DFT results

Formula  Symmetry  Case  Functional  Remark  Result  measured
tetragonal Rb<sub>2</sub>SeO<sub>2</sub>F<sub>4</sub>  I4/m  fixed Rb<sub>2</sub>TeO<sub>2</sub>F<sub>4</sub> cell  HSE06 hybrid DFT  -  computed direct band gap 5.350 eV  -
orthorhombic SiC  Imm2  under an applied pressure of 16 GPa  DFT-LDA  -  computed direct band gap 1.589 eV  SiC (3C, F-43m) at ambient pressure: smallest direct gap 6.0 eV (298 K)
monoclinic SrAuO<sub>2</sub>  C2/m  -  r2SCAN meta-GGA  -  computed direct band gap 2.035 eV  -
monoclinic ScVO<sub>4</sub>  P2/c  -  r2SCAN meta-GGA  -  computed direct band gap 2.372 eV  ScVO4 (I41/amd): optical gap 3.49 eV (77 K, lowest band of the luminescence excitation spectrum)
Sn3TeSe5  R3  +1.5% biaxial strain in the (0001) plane  optPBE-vdW  doubtful: the gap is so narrow that the bands may be crossed or inverted  computed direct band gap 0.247 eV  -
rhombohedral Cd<sub>2</sub>Mg<sub>3</sub>S<sub>2</sub>Te<sub>3</sub>  R3m  +2% (0001) biaxial strain  HISS  -  computed direct band gap 1.904 eV; strain energy E<sub>s</sub> 5.924 meV/atom; mean in-plane stress (negative in compression) 1.566 GPa  -
monoclinic BiAlO<sub>3</sub>  Cm  -  HSE06 hybrid DFT  -  computed direct band gap 3.872 eV  -
orthorhombic ScIn<sub>2</sub>AlN<sub>4</sub>  Cmmm  under an applied pressure of 3 GPa  mBJ  -  computed direct band gap 2.128 eV  -
rhombohedral Mg<sub>2</sub>BeZnS<sub>4</sub>  R3m  fixed Mg<sub>2</sub>BeCdS<sub>4</sub> cell  HSE06 hybrid DFT  -  computed direct band gap 3.764 eV  -
CuI  F-43m  on the lattice of CuAt  HSE06 hybrid DFT  -  computed direct band gap 2.430 eV  unstrained CuI (F-43m): band gap 2.95 eV (298 K)
orthorhombic In<sub>2</sub>BiSbS<sub>6</sub>  Pmn2<sub>1</sub>  biaxially strained by +1.5% in the (100) plane, cell otherwise fixed  HSE06 hybrid DFT  -  computed direct band gap 2.453 eV; strain energy E<sub>s</sub> 1.634 meV/atom; mean in-plane stress (negative in compression) 0.681 GPa  -
rhombohedral Ga<sub>4</sub>AlBN<sub>6</sub>  R3  -  HSE06 hybrid DFT  -  computed direct band gap 4.103 eV  -
NaLaAuP  F-43m  -  r2SCAN meta-GGA  -  computed direct band gap 0.936 eV  -
rhombohedral KAg<sub>2</sub>BiCl<sub>6</sub>  R-3  -  r2SCAN meta-GGA  -  computed direct band gap 3.589 eV  -
tetragonal TiSi<sub>4</sub>C<sub>5</sub>  I-4  +3.6% (001) biaxial strain  HSE06 hybrid DFT  -  computed direct band gap 2.959 eV  -
monoclinic Ag<sub>2</sub>ZnSiSSe<sub>3</sub>  Cm  biaxially strained by -2.4% in the (100) plane, cell otherwise fixed  DD-r2SCANH  -  computed direct band gap 2.119 eV  -
Ca3Se2Te  P-3m1  -  DFT-LDA  -  computed direct band gap 2.129 eV  -
zinc-blende BeS  -  +1% (110) biaxial strain  QSGW  -  computed direct band gap 7.623 eV  -
RbLi2Sb  R-3m  -  HSE12  -  computed direct band gap 1.289 eV; directionally averaged hole effective mass (harmonic mean) 0.314 m₀  -
monoclinic In<sub>2</sub>AlP<sub>2</sub>As  Cm  under an applied pressure of 0.5 GPa  DD-RSH-CAM  -  computed direct band gap 1.708 eV  -
KSrSb  F-43m  -  DD-RSH-CAM  -  computed direct band gap 2.401 eV  -
MgZrN2  R-3m  at 15 GPa  sX-LDA  -  computed direct band gap 2.785 eV  -
monoclinic KNa<sub>2</sub>PO<sub>3</sub>S  Cm  -1% (001) biaxial strain  DFT (PBEsol)  -  computed direct band gap 4.275 eV  -
orthorhombic Li<sub>3</sub>NbSe<sub>2</sub>Te<sub>2</sub>  Cmm2  -  rSCAN  -  computed direct band gap 2.244 eV  -